| Crystal | Symmetry | System | Method | Remark | Result | observed |
|---|---|---|---|---|---|---|
| HfTiMnAu | P4mm, No. 99 | with the lattice vectors of HfTiMnNi | DFT (r2SCAN) | - | mean distance to the nearest neighbour 2.591 Å; mean distance from the Au site to its 14 nearest neighbours 2.879 Å | - |
| LiCaP | P-62m, No. 189 | - | DFT (r2SCAN) | - | energy of formation -1.19 eV/atom | - |
| Ti3SnC | Pm-3m | - | DFT (r2SCAN) | - | lowest optical phonon at the zone centre (negative if imaginary) 168.8 cm⁻¹ | - |
| Nb2V2GeSi | P4mm, No. 99 | - | MACE-MPA-0 (machine-learned potential) | - | lowest optical phonon at the zone centre (negative if imaginary) 94.97 cm⁻¹ | - |
| MoNb5N6 | P-6m2 | - | r²SCAN+SOC | - | volume 10.6 Å³/atom | - |
| Cs2BiOF5 | I4mm, No. 107 | - | DFT (PBEsol) | - | elastic constant C33 15.60 GPa; elastic constant C44 4.44 GPa; Poisson's ratio (Hill average) 0.324; longitudinal speed of sound in a polycrystal 1.912 km/s; transverse speed of sound in a polycrystal 0.976 km/s; elastic Debye temperature 115.3 K | - |
| ordered Cd0.5Hg0.5Te | R3m, No. 160 | - | hybrid DFT (HSE06) | - | computed band gap 0.52 eV | - |
| KMgCuS2 | P2/c, No. 13 | at 3 GPa | PBEsol+D3(BJ) | - | computed smallest direct gap 2.044 eV | - |
| Mg2RhAu4 | I4/mmm, No. 139 | - | hybrid DFT (HSE06) | - | lowest optical phonon at the zone centre (negative if imaginary) 46.15 cm⁻¹ | - |
| silver aluminium diselenide | P3m1, No. 156 | uniaxially strained by -1.5% along [1-100] | CHGNet 0.3.0 (machine-learned potential) | - | volume 22.0 Å³/atom | unstrained AgAlSe2 (I-42d): volume 23.83 Å³/atom (diffraction) |
| Ba2ZrNbO6 | Fm-3m | at 4 GPa | TM | - | computed band gap 0.00 eV | - |
| ordered ZnSe0.125Te0.875 | P3m1, No. 156 | -2% (10-10) biaxial strain | Stillinger-Weber (force field) | without LO-TO splitting | top optical phonon 308 cm-1 | - |